First-principles data

[LDA] hexagonal Na3I2Br(11-20) slab (space group P-6m2, #187), 8.6 Å thick film: electron affinity (EA) = 3.0 eV
[PBE+D3(BJ)] monoclinic Hf3S4Se2 (space group Cm, #8): unit cell dimension a = 13.35 Å, unit-cell edge length b = 3.637 Å, c-axis length = 8.619 Å
[GGA-PBEsol] β-silicon nitride, neutral point defect H(i), 28-atom supercell: max. displacement of host atoms = 0.245 Å
[GGA-PBE] hexagonal RbF (rubidium fluoride) (space group P63/mmc, #194), neutral point defect V(F), 32-atom supercell: average outward relaxation of the first-neighbor shell around the defect = 0.111 Å, max. displacement of host atoms = 0.115 Å
[PBE+D3(BJ)] 1T-HfSe2 (space group P-3m1), neutral Se vacancy, 27-atom cell: average outward relaxation of the first-neighbor shell around the defect = 0.309 Å, max. displacement of host atoms = 0.310 Å
[revPBE] TiBiRu2O6 (space group R3) (remark: doubtful): electronic density of states near the Fermi level (within about 0.4 eV) = 0.426 states/eV per atom, spin polarisation near the Fermi level = -33.69 %
[GGA-PBE] orthorhombic ordered Hf0.5Ti0.5WO4 (space group Pmmm, #47): calculated bandgap = 0.0 eV
[GGA-PBE] orthorhombic NbPt2(001) slab (space group Immm, #71), 16.9 Å thick film (remark: doubtful: it includes the strain energy of another functional's geometry): surface formation energy = 2.2 J/m²
[GGA-PBEsol] rhombohedral ordered AlAs0.5Sb0.5 (space group R3m, #160) (remark: doubtful): average high-frequency dielectric constant = 10.88, direction-averaged n(0) = 3.299
[GGA-PBE] quartz (silica) (space group P3121, #152), neutral point defect V(O), 27-atom supercell: average outward relaxation of the first-neighbor shell around the defect = -0.328 Å, max. displacement of host atoms = 0.665 Å
[PBE+D3(BJ)] rhombohedral BiSbSeTe2 (space group R3m, #160), nanosheet, 1L (remark: doubtful): E_vac − E_VBM = 5.1 eV
[GGA-PBE] hexagonal K3P (potassium phosphide) (space group P63/mmc, #194): unit cell dimension a = 5.736 Å, c-axis length = 10.14 Å, theoretical density = 1.705 g/cc, mean nearest-neighbour distance = 3.320 Å, minimum interatomic distance = 3.312 Å [experiment: a = 5.69 Å (hexagonal)]
[GGA-PBEsol] cubic SrIrP (space group P213, #198), point defect As(P), dopant: As, 12.5%: unit cell dimension a = 6.334 Å, average bond length at the dopant site (3 nearest neighbors) = 2.393 Å, ΔV_atom/V_atom = 1.218 %
[r²SCAN] monoclinic TaNbW2S5O3 (space group Cm, #8): cell volume per atom = 16 Å3/atom
[GGA-PBEsol] trigonal HgZn2SeTe2(11-20) slab (space group P3m1, #156), 8.6 Å thick film: electron affinity (EA) = 3.9 eV
[GGA-PBEsol] PtNiCu2 (space group Cm): minimum interatomic distance = 2.532 Å
[AM05] hexagonal HfN (hafnium nitride) (space group P63/mmc, #194), (10-10)-oriented surface, 8.2 Å thick film: workfunction = 3.1 eV [experiment: HfN (Fm-3m): work function = 3.7 eV]
[LAK] orthorhombic C (carbon) (space group Fmmm, #69), nanosheet, 3L: workfunction = 4.2 eV [experiment: C (P63/mmc): work function = 4.8 eV (film, 7 layers, Kelvin probe force microscopy in ultra-high vacuum)]
[r2SCAN+rVV10] orthorhombic ZrTiN (space group Pmn21, #31), neutral point defect V(Ti), supercell size: 24 atoms, reference: pure elements (remark: doubtful: it includes the strain energy of another functional's geometry): ΔEf = 4.0 eV
[PW91] trigonal ZnSiN2 (zinc silicon nitride) (space group P3m1, #156), (11-20)-oriented surface, 6.1 Å thick film (remark: doubtful: it includes the strain energy of another functional's geometry): surface formation energy = 1.1 J/m²
[PET-OMAD-S (machine-learned potential)] orthorhombic NbWO4 (space group Cmmm, #65) (remark: without LO-TO splitting): highest optical phonon frequency at Γ = 702 cm-1
[r²SCAN] tetragonal NbN (niobium nitride) (space group I41md, #109), (110)-oriented surface, 5.1 Å thick film: electron affinity (EA) = 2.7 eV
[GGA-PBE] monoclinic ordered Ga0.8Al0.2Sb0.4As0.6 (space group Cm, #8) (remark: doubtful: the gap is so narrow that the bands may be crossed or inverted): calculated bandgap = 0.1 eV
[GGA-PBE] w-BN (space group P63mc), (11-20) surface, 11.5 Å film: E_vac − E_VBM = 6.7 eV